Computed values

## B2 AuZn (Pm3̄m)
LDA results
elastic constant C44: 59.54 GPa
Poisson's ratio (Hill average): 0.423
experiment: C44 = 66.6 GPa (single crystal, 0 K, resonant ultrasound spectroscopy)

## Ga7AlN2As6 (R3)
GFN1-xTB (tight binding) results
elastic constant C44: 35.68 GPa
Poisson's ratio (Hill average): 0.275
longitudinal speed of sound in a polycrystal: 4.435 km/s
transverse speed of sound in a polycrystal: 2.472 km/s
elastic Debye temperature: 308.0 K

## Li4PdCdGa2 (R3m)
PET-OMAD-S (machine-learned potential) results
elastic constant C44: 23.37 GPa

## CaF2-type NiSi₂
GGA-PBEsol results
elastic constant C44: 75.62 GPa

## Hg₂Zn₂S₃Se (P3m1)
GGA-PBE results
elastic constant C44: 18.33 GPa
Poisson's ratio (Hill average): 0.333
longitudinal speed of sound in a polycrystal: 3.651 km/s
transverse speed of sound in a polycrystal: 1.826 km/s
elastic Debye temperature: 210.8 K

## Cd₂Hg₂S₃Se (P3m1)
MACE-MPA-0 (machine-learned potential) results
elastic constant C44: 11.50 GPa
Poisson's ratio (Hill average): 0.366
longitudinal speed of sound in a polycrystal: 3.260 km/s
transverse speed of sound in a polycrystal: 1.496 km/s
elastic Debye temperature: 166.0 K

## alpha-MnS
r²SCAN results
remark: not the ground state
elastic constant C44: 45.10 GPa
largest spin moment on one atom: 4.397 μB
Poisson's ratio (Hill average): 0.262
longitudinal speed of sound in a polycrystal: 5.770 km/s
transverse speed of sound in a polycrystal: 3.278 km/s
elastic Debye temperature: 415.2 K
experiment: C44 = 52 GPa (NaCl structure), ordered moment = 5 μB (α, for Mn, 4.2 K), Debye temperature = 318 K (diffraction, neutral-atom scattering factors, X-ray Debye-Waller factors)

## W₂V₅N₇ (P6̄m2)
PET-OMat-S (machine-learned potential) results
elastic constant C44: 189.2 GPa
Poisson's ratio (Hill average): 0.234
longitudinal speed of sound in a polycrystal: 8.310 km/s
transverse speed of sound in a polycrystal: 4.894 km/s
elastic Debye temperature: 771.7 K

## Cd₄SSe₂Te (P3m1)
GGA-PBEsol results
remark: doubtful
elastic constant C44: 11.62 GPa
Poisson's ratio (Hill average): 0.387
longitudinal speed of sound in a polycrystal: 3.464 km/s
transverse speed of sound in a polycrystal: 1.487 km/s
elastic Debye temperature: 163.3 K

## Ir₂PtNi (P3m1)
PET-OMat-S (machine-learned potential) results
elastic constant C44: 56.50 GPa
Poisson's ratio (Hill average): 0.347
longitudinal speed of sound in a polycrystal: 4.552 km/s
transverse speed of sound in a polycrystal: 2.204 km/s
elastic Debye temperature: 305.6 K

## MoO₂Se (P4/mmm)
PET-OMat-S (machine-learned potential) results
elastic constant C44: 40.42 GPa
Poisson's ratio (Hill average): 0.252
longitudinal speed of sound in a polycrystal: 6.790 km/s
transverse speed of sound in a polycrystal: 3.913 km/s
elastic Debye temperature: 490.9 K

## Al₈P₅As₂Sb (R3m)
PET-OMat-S (machine-learned potential) results
elastic constant C44: 36.50 GPa
Poisson's ratio (Hill average): 0.262
Vickers hardness (empirical estimate): 6.103 GPa
longitudinal speed of sound in a polycrystal: 6.510 km/s
transverse speed of sound in a polycrystal: 3.695 km/s
elastic Debye temperature: 433.1 K

## Ti3Ag (Pm-3m)
r²SCAN results
elastic constant C44: 6.46 GPa
Poisson's ratio (Hill average): 0.454
longitudinal speed of sound in a polycrystal: 4.718 km/s
transverse speed of sound in a polycrystal: 1.375 km/s
elastic Debye temperature: 181.7 K

## Ga₂Al₂BP₅ (R3m)
GFN1-xTB (tight binding) results
elastic constant C44: 37.14 GPa
Poisson's ratio (Hill average): 0.293
Vickers hardness (empirical estimate): 5.843 GPa
longitudinal speed of sound in a polycrystal: 6.660 km/s
transverse speed of sound in a polycrystal: 3.602 km/s
elastic Debye temperature: 441.0 K

## InGaAlAs₃ (P6₃mc)
PET-OMat-S (machine-learned potential) results
elastic constant C44: 27.56 GPa
Poisson's ratio (Hill average): 0.263
Vickers hardness (empirical estimate): 4.857 GPa
longitudinal speed of sound in a polycrystal: 4.605 km/s
transverse speed of sound in a polycrystal: 2.611 km/s
elastic Debye temperature: 293.3 K

## rock-salt ZrN
AM05 results
elastic constant C44: 125.1 GPa
Poisson's ratio (Hill average): 0.247
longitudinal speed of sound in a polycrystal: 8.103 km/s
transverse speed of sound in a polycrystal: 4.694 km/s
elastic Debye temperature: 681.8 K
experiment: C44 = 138 GPa (295 K, neutron scattering), Poisson's ratio = 0.25, Debye temperature = 515 K (calorimetric)

## CrWSb₂ (P3̄m1)
MACE-MPA-0 (machine-learned potential) results
remark: doubtful: it relaxed to a cell whose proportions differ from the given one's by over 8%
elastic constant C44: 113.9 GPa
Poisson's ratio (Hill average): 0.292
longitudinal speed of sound in a polycrystal: 3.733 km/s
transverse speed of sound in a polycrystal: 2.024 km/s
elastic Debye temperature: 245.8 K

## Ge₅Sn₇ (P3m1)
r²SCAN results
remark: doubtful
elastic constant C44: 25.60 GPa
Poisson's ratio (Hill average): 0.236
Vickers hardness (empirical estimate): 4.923 GPa
longitudinal speed of sound in a polycrystal: 4.136 km/s
transverse speed of sound in a polycrystal: 2.433 km/s
elastic Debye temperature: 258.4 K

## MgZnSn₂O₆ (R3)
MACE-MPA-0+D3(BJ) (machine-learned potential) results
elastic constant C44: 51.56 GPa
Poisson's ratio (Hill average): 0.323
longitudinal speed of sound in a polycrystal: 6.333 km/s
transverse speed of sound in a polycrystal: 3.241 km/s
elastic Debye temperature: 478.2 K

## Cu3Au-type TiPt₃, in the VPt₃ lattice
r²SCAN results
elastic constant C44: 158.2 GPa
Poisson's ratio (Hill average): 0.304
longitudinal speed of sound in a polycrystal: 5.037 km/s
transverse speed of sound in a polycrystal: 2.673 km/s
elastic Debye temperature: 362.1 K

## NbAs (I4₁md), in the NbP lattice
GGA-PBEsol results
elastic constant C44: 83.53 GPa
Poisson's ratio (Hill average): 0.324
longitudinal speed of sound in a polycrystal: 6.792 km/s
transverse speed of sound in a polycrystal: 3.467 km/s
elastic Debye temperature: 462.0 K
experiment: unstrained NbAs (Weyl semimetal phase, I41md): Debye temperature = 450 K (single crystal, calorimetric, thermal relaxation calorimetry)

## Co2ZrSi6 (P-3m1)
PET-OMat-S (machine-learned potential) results
elastic constant C44: 86.10 GPa

## Cs₂SnPbI₆ (P4/m)
PET-OMAD-S (machine-learned potential) results
elastic constant C44: 4.62 GPa

## CuAl₂O₄ spinel
GGA-PBEsol results
elastic constant C44: 80.21 GPa
largest spin moment on one atom: 0.620 μB
Poisson's ratio (Hill average): 0.383
longitudinal speed of sound in a polycrystal: 7.627 km/s
transverse speed of sound in a polycrystal: 3.318 km/s
elastic Debye temperature: 528.3 K

## In3P2As (P3m1)
LDA results
elastic constant C44: 27.84 GPa
Poisson's ratio (Hill average): 0.294
Vickers hardness (empirical estimate): 4.775 GPa
longitudinal speed of sound in a polycrystal: 4.578 km/s
transverse speed of sound in a polycrystal: 2.474 km/s
elastic Debye temperature: 278.3 K

## W₃MoO₁₂ (P4/mmm)
PET-OMat-S (machine-learned potential) results
elastic constant C44: 67.82 GPa

## ZrTaNb₂N₄ (P6̄m2)
PET-MAD-S 1.6 (machine-learned potential) results
elastic constant C44: 170.6 GPa
Poisson's ratio (Hill average): 0.204
longitudinal speed of sound in a polycrystal: 7.022 km/s
transverse speed of sound in a polycrystal: 4.283 km/s
elastic Debye temperature: 633.7 K

## Ru₆Ir (P3̄m1)
SevenNet-0 (machine-learned potential) results
elastic constant C44: 36.60 GPa
Poisson's ratio (Hill average): 0.454
longitudinal speed of sound in a polycrystal: 4.965 km/s
transverse speed of sound in a polycrystal: 1.441 km/s
elastic Debye temperature: 202.6 K

## Al (Fm-3m)
WC results
elastic constant C44: 40.95 GPa
Poisson's ratio (Hill average): 0.303
longitudinal speed of sound in a polycrystal: 6.989 km/s
transverse speed of sound in a polycrystal: 3.714 km/s
elastic Debye temperature: 489.2 K
experiment: C44 = 28.34 GPa (single crystal, 298 K), Poisson's ratio = 0.345 (293 K, isotropic aggregate), longitudinal speed of sound = 6.32 km/s (at 5 MHz), transverse speed of sound = 3.13 km/s, Debye temperature = 428 K (compiled low-temperature limit)

## Ba₂TiMoO₆ (P4/mmm)
PET-MAD-S 1.6 (machine-learned potential) results
elastic constant C44: 104.8 GPa

## chalcopyrite ZnSiAs₂
PET-OMat-S (machine-learned potential) results
elastic constant C44: 58.06 GPa
Poisson's ratio (Hill average): 0.228
longitudinal speed of sound in a polycrystal: 5.266 km/s
transverse speed of sound in a polycrystal: 3.125 km/s
elastic Debye temperature: 366.3 K
experiment: Debye temperature = 347 K (calorimetric, specific heat)

## SnSi₉ (R3m)
PET-OMat-S (machine-learned potential) results
elastic constant C44: 45.87 GPa
Poisson's ratio (Hill average): 0.225
Vickers hardness (empirical estimate): 7.829 GPa
longitudinal speed of sound in a polycrystal: 7.173 km/s
transverse speed of sound in a polycrystal: 4.274 km/s
elastic Debye temperature: 504.8 K